Calculated properties

formula; symmetry; system; experiment; functional; remark; result
Mo3WS8; P-6m2; -; -; PBE+D3(BJ); -; ΔH_f -0.99 eV atom⁻¹
zinc-blende ZnSe; F-43m; +2% biaxial strain in the (111) plane, other dimensions held; -; Stillinger-Weber (force field); -; "E_strained − E_unstrained 8.498 meV/atom; half-trace of the in-plane stress tensor (compression negative) 2.986 GPa"
Bi2GaSbTe6; -; ultrathin sheet; -; r²SCAN; doubtful; CBM depth below vacuum 4.77 eV
MgO; Fm-3m; -; volume = 9.34 Å³/atom (296 K, diffraction); PET-MAD-S 1.6 (machine-learned potential); -; cell volume per atom 9.3 A^3/atom
TaNbRu2; I4/mmm; -; -; LAK; -; computed band gap E_g 0.00 eV
cubic perovskite BaTiO3; -; -0.8% biaxial strain in the (001) plane; -; rigid-ion Morse (force field); -; "E_strained − E_unstrained 1.096 meV/atom; half-trace of the in-plane stress tensor (compression negative) -1.730 GPa"
MnSnCl6; R3; +2% biaxial strain in the (0001) plane; -; rev-vdW-DF2; -; "lattice constant a 6.448 angstrom; c-axis lattice parameter 17.37 angstrom; volumetric mass density 3.077 g/cm^3; average nearest-neighbor distance 2.489 angstrom; minimum distance from Cl to its nearest neighbors 2.482 angstrom; maximum first-shell Cl–neighbour separation r_max 2.538 angstrom"
Si2CGe; P3m1; -; -; GFN1-xTB (tight binding); -; electronic density of states near the Fermi level (within about 0.4 eV) 0.108 states/eV per atom
CoCuSn2; P-3m1; -2.4% biaxial strain in the (11-20) plane; -; GGA-PBEsol; -; "electronic density of states near the Fermi level (within about 0.2 eV) 0.605 states/eV per atom; average Fermi velocity 5.728 10⁵ m/s; E_strained − E_unstrained 11.37 meV/atom"
α-Ti; -; -; volume = 17.66 Å³/atom (diffraction); GGA-PBEsol; -; cell volume per atom 16.7 A^3/atom
Pb3MgSnS5; I4mm; +1% biaxial strain in the (100) plane; -; GGA-PBEsol; -; cell volume per atom 24.4 A^3/atom
rock-salt YBi; Fm-3m; -; -; r²SCAN; -; cell volume per atom 31.7 A^3/atom